Li2In [Cmcm]; r2SCAN; formation energy from the elements: -0.4 eV/atom
LiSbSe2 [R-3m]; r2SCAN; formation energy from the elements: -0.7 eV/atom
RbTlCl2 [P4/mmm]; r2SCAN+rVV10; formation energy from the elements: -1.7 eV/atom
ice XI (water); r2SCAN; formation energy from the elements: -1.0 eV/atom; vs lab value: H2O (ice I (hexagonal), P63/mmc): formation enthalpy -292.72 kJ/mol, or -1.0113 eV/atom (273 K)
Li6MgBr6Cl2 [Cm]; r2SCAN; formation energy from the elements: -1.8 eV/atom
Li14Cd4O9 [C2/m]; HSE06; formation energy from the elements: -1.6 eV/atom
LaB2C4 [Pm]; r2SCAN; formation energy from the elements: -0.3 eV/atom
MoAlP [I4mm]; r2SCAN; formation energy from the elements: -0.5 eV/atom
SbAsTe3 [P-3m1]; optB86b-vdW; formation energy from the elements: 0.0 eV/atom
CsYTe2 [P3m1]; r2SCAN+rVV10; formation energy from the elements: -1.7 eV/atom
NaAu4Al4 [I422]; r2SCAN; formation energy from the elements: -0.5 eV/atom
CsBr3Cl2 [P6_3/mmc]; r2SCAN+rVV10; formation energy from the elements: -0.8 eV/atom
CsInSiS4 [P4/nbm]; r2SCAN+rVV10; formation energy from the elements: -1.0 eV/atom
ordered Rb0.25K0.25Na0.5Te [P-6m2]; r2SCAN; formation energy from the elements: -0.9 eV/atom
SrAu5 [P6/mmm]; r2SCAN; formation energy from the elements: -0.5 eV/atom
Pb3SnS3I2 [P3m1]; r2SCAN+rVV10; formation energy from the elements: -0.6 eV/atom
CoRuAl2 [Fm-3m]; PBE; formation energy from the elements: -0.6 eV/atom
B2 HoHg; r2SCAN; formation energy from the elements: -0.6 eV/atom
Pd3Pb [Pm-3m]; r2SCAN; formation energy from the elements: -0.3 eV/atom; vs lab value: formation enthalpy -118.4 kJ/mol (high-temperature direct synthesis calorimetry)
Li2AuI3 [C222]; r2SCAN+rVV10; formation energy from the elements: -0.9 eV/atom
CeHg3Se2F6 [P321]; r2SCAN+D4; formation energy from the elements: -2.2 eV/atom
BZO (BaZrO3) [Imma]; r2SCAN+rVV10; formation energy from the elements: -3.7 eV/atom; vs lab value: BaZrO3 (Pm-3m): formation enthalpy -1779.5 kJ/mol (298 K)
Na2SrPb [Pnma]; r2SCAN; formation energy from the elements: -0.4 eV/atom
scandium difluoride (ScF2) [P-3m1]; r2SCAN+rVV10; formation energy from the elements: -3.4 eV/atom
MoO3·H2O [Cc]; r2SCAN+rVV10; formation energy from the elements: -1.6 eV/atom; vs lab value: H2MoO4 (phase not stated): formation enthalpy -250 kcal/mol (298 K)
CsSbO2 [C2/c]; r2SCAN+rVV10; formation energy from the elements: -1.7 eV/atom
Co2GeO6 [C2/m]; r2SCAN; formation energy from the elements: -1.3 eV/atom
MgBe2As2 [P-3m1]; HSE06; formation energy from the elements: -0.4 eV/atom
Ba2SrHg2 [P4/mbm]; r2SCAN; formation energy from the elements: -0.5 eV/atom
Rb2TlBiF6 [Fm-3m]; r2SCAN+rVV10; formation energy from the elements: -2.6 eV/atom
LiMoN2 [R3m]; r2SCAN; formation energy from the elements: -0.6 eV/atom; vs lab value: LiMoN2 (R3): formation enthalpy -390 kJ/mol (high-temperature calorimetry)
titanium(III) oxyfluoride (TiOF) [Pmmn]; rev-vdW-DF2; formation energy from the elements: -3.2 eV/atom